Task: estimate the PBEsol result for Ba4Ti3O10 (Cmce) (+2.4% uniaxial strain along [010], other dimensions held) (remark: doubtful).
Answer: hole mass (harmonic mean over directions) 1.621 m_e

Task: estimate the r2SCAN result for TaSiC2 (P3m1).
Answer: volume 12 Å³/atom

Task: estimate the MACE-MPA-0 (machine-learned potential) result for MoP (molybdenum monophosphide) (P-6m2) (-3% [11-20] uniaxial strain).
Answer: lowest optical phonon at the zone centre (negative if imaginary) 207.1 cm⁻¹

Q: What does r²SCAN+D3(BJ)-ATM give for B2 LaMg (-2% equibiaxial strain in (001))?
A: The volume is 30 Å³/atom.
When unstrained LaMg (Pm-3m) is measured, the volume is 31.29 Å³/atom (diffraction).

Task: estimate the PBE result for marcasite ferrous disulfide (Pnnm) (+0.8% [001] uniaxial strain).
Answer: longest distance from S to its first shell of neighbours 2.263 Å and mean transverse strain -0.171 %

Q: What does PBE0 give for Sb2Te3 (diantimony tritelluride) (R-3m) (pressurized to 8 GPa)?
A: The calculated band gap is 0.0 eV.
Experiment gives Sb2Te3 (rhombohedral tetradymite-type, R-3m) at ambient pressure a band gap of 0.24 eV (300 K, tunnelling spectroscopy).

Q: What does PBE give for MoNbN2 (P-6m2)?
A: The density of states within about 0.2 eV of the Fermi level is 0.464 states/eV per atom and the mean Fermi velocity is 4.727 10⁵ m/s.

Task: estimate the PET-OMat-S (machine-learned potential) result for galena (lead monosulfide) (Fm-3m).
Answer: bulk modulus 49 GPa
Experiment gives it a bulk modulus of 52.9 GPa.

Q: What does PBE give for rutile titanium(IV) oxide (P42/mnm) (in the unit cell of MoO2)?
A: The elastic constant C33 is 273.6 GPa, the elastic constant C44 is 99.23 GPa, the Poisson's ratio (Hill average) is 0.237, the longitudinal speed of sound in a polycrystal is 8.309 km/s, the transverse speed of sound in a polycrystal is 4.880 km/s and the elastic Debye temperature is 711.2 K.
When unstrained TiO2 (P42/mnm) is measured, the C33 is 480 GPa. When unstrained TiO2 (rutile, P42/mnm) is measured, the C44 is 125 GPa (single crystal, 293 K), the Poisson's ratio is 0.29, the longitudinal speed of sound is 9.21 km/s, the transverse speed of sound is 5.14 km/s (polycrystal) and the Debye temperature is 760 K.

Task: estimate the HSE06 result for BaO (P4/nmm).
Answer: calculated band gap 4.8 eV
Measurements on BaO (NaCl structure, Fm-3m) find a band gap of 3.98 eV (2 K, direct, at X).

Task: estimate the GLLB-SC result for MoWSSe3 (P3m1).
Answer: mean electron effective mass 0.51 m_e

Task: estimate the PBE result for ZrCuBaO4 (I4mm) (pressurized to 4 GPa).
Answer: calculated band gap 0.0 eV

Q: What does r2SCAN give for SnSi3O8 (P2/m) (uniaxial [001] strain of +1.5%, laterally clamped)?
A: The mean electron effective mass is 0.44 m_e.

Task: estimate the MACE-MPA-0+D3(BJ) (machine-learned potential) result for LiInSn2O6 (Pmm2) (-0.5% biaxial strain in the (001) plane).
Answer: energy relative to the unstrained cell 0.441 meV/atom and mean in-plane stress, positive in tension -1.023 GPa

Task: estimate the PBEsol result for TaP (tantalum monophosphide) (I41md).
Answer: bulk modulus 220 GPa
In the lab, it shows a bulk modulus of 225 GPa (synchrotron XRD in a diamond anvil cell).

Q: What does LDA give for CrTi4N5 (I4/m)?
A: The density of states within about 0.2 eV of the Fermi level is 0.538 states/eV per atom, the spin polarisation near the Fermi level is 14.65 % and the largest spin moment on one atom is 1.718 μB.

Q: What does PET-MAD-S 1.6 (machine-learned potential) give for AlNbTiC (P-6m2) (+3% [0001] uniaxial strain)?
A: The energy relative to the unstrained cell is 8.118 meV/atom and the uniaxial stress, positive in tension is 6.199 GPa.

Q: What does MACE-MPA-0 (machine-learned potential) give for wurtzite aluminium arsenide (P63mc)?
A: The bulk modulus is 86 GPa.
In the lab, AlAs (zincblende, F-43m) shows a bulk modulus of 77 GPa.

Q: What does PBEsol give for an ultrathin sheet of Mo2WS6?
A: The electron affinity is 4.1 eV.

Task: estimate the LDA result for Ge5C (P-62m) (+1% biaxial strain in the (0001) plane).
Answer: density of states within about 0.4 eV of the Fermi level 0.083 states/eV per atom

Q: What does r2SCAN give for ZnSiN2 (zinc silicon nitride) (R3m)?
A: The mean electron effective mass is 0.23 m_e.

Task: estimate the PBE result for CuZn3O4 (P3m1).
Answer: formation energy -1.2 eV/atom

Task: estimate the PET-MAD-S 1.6 (machine-learned potential) result for NbTaAsP (Imm2) (+3% [100] uniaxial strain).
Answer: energy relative to the unstrained cell 10.29 meV/atom and uniaxial stress, positive in tension 6.639 GPa

Task: estimate the PBE result for ZnSnO2 (P21/m) (remark: doubtful: it includes the strain energy of another functional's geometry).
Answer: formation energy -1.2 eV/atom